First-principles data

When Ba2YTaO6 (I4/m) (temperature: 300) is calculated with Boltzmann equation in PBEsol, the mean lattice thermal conductivity at 300 K by the Boltzmann equation in PBEsol is 1.40 W/(m K), the lattice thermal conductivity in its worst direction at 300 K by the Boltzmann equation in PBEsol is 1.36 W/(m K), the ratio of the best direction's lattice thermal conductivity to the worst's at 300 K by the Boltzmann equation in PBEsol is 1.11, the mean width of the phonons, as a share of their frequency, at 300 K by the Boltzmann equation in PBEsol is 7.8 % and the share of the lattice thermal conductivity that is tunnelling between modes at 300 K by the Boltzmann equation in PBEsol is 34 %. We ran Boltzmann equation in PBEsol on ZnLuPO (No. 129) (temperature: 300) and found that its mean lattice thermal conductivity at 300 K by the Boltzmann equation in PBEsol is 5.71 W/(m K). We ran Boltzmann equation in PBEsol on CoNaO2 (No. 194) (temperature: 300) and found that its mean lattice thermal conductivity at 300 K by the Boltzmann equation in PBEsol is 31.63 W/(m K), its lattice thermal conductivity in its worst direction at 300 K by the Boltzmann equation in PBEsol is 7.70 W/(m K), its ratio of the best direction's lattice thermal conductivity to the worst's at 300 K by the Boltzmann equation in PBEsol is 5.66, its mean width of the phonons, as a share of their frequency, at 300 K by the Boltzmann equation in PBEsol is 0.9 % and its share of the lattice thermal conductivity that is tunnelling between modes at 300 K by the Boltzmann equation in PBEsol is 1 %. In the lab, CoNaO2 (R-3m) shows a thermal conductivity of 37 W/(m K) (in the basal plane, 300 K). When Bi2Ca3Ge3O12 (No. 230) (temperature: 300) is calculated with Boltzmann equation in PBEsol, the mean lattice thermal conductivity at 300 K by the Boltzmann equation in PBEsol is 1.46 W/(m K), the lattice thermal conductivity in its worst direction at 300 K by the Boltzmann equation in PBEsol is 1.46 W/(m K), the ratio of the best direction's lattice thermal conductivity to the worst's at 300 K by the Boltzmann equation in PBEsol is 1.00, the mean width of the phonons, as a share of their frequency, at 300 K by the Boltzmann equation in PBEsol is 4.9 % and the share of the lattice thermal conductivity that is tunnelling between modes at 300 K by the Boltzmann equation in PBEsol is 53 %. We ran Boltzmann equation in PBEsol on Ta2SrS4 (No. 44) (temperature: 300) and found that its mean lattice thermal conductivity at 300 K by the Boltzmann equation in PBEsol is 8.16 W/(m K). When ZrLi2F6 (No. 15) (temperature: 300) is calculated with Boltzmann equation in PBEsol, the mean lattice thermal conductivity at 300 K by the Boltzmann equation in PBEsol is 1.91 W/(m K), the lattice thermal conductivity in its worst direction at 300 K by the Boltzmann equation in PBEsol is 1.70 W/(m K), the ratio of the best direction's lattice thermal conductivity to the worst's at 300 K by the Boltzmann equation in PBEsol is 1.34, the mean width of the phonons, as a share of their frequency, at 300 K by the Boltzmann equation in PBEsol is 8.0 % and the share of the lattice thermal conductivity that is tunnelling between modes at 300 K by the Boltzmann equation in PBEsol is 42 %. We ran Boltzmann equation in PBEsol on TaAcO4 (No. 36) (temperature: 300) and found that its mean lattice thermal conductivity at 300 K by the Boltzmann equation in PBEsol is 2.72 W/(m K). We ran Boltzmann equation in PBEsol on OsFeTiSi (No. 156) (temperature: 300) and found that its mean lattice thermal conductivity at 300 K by the Boltzmann equation in PBEsol is 13.22 W/(m K).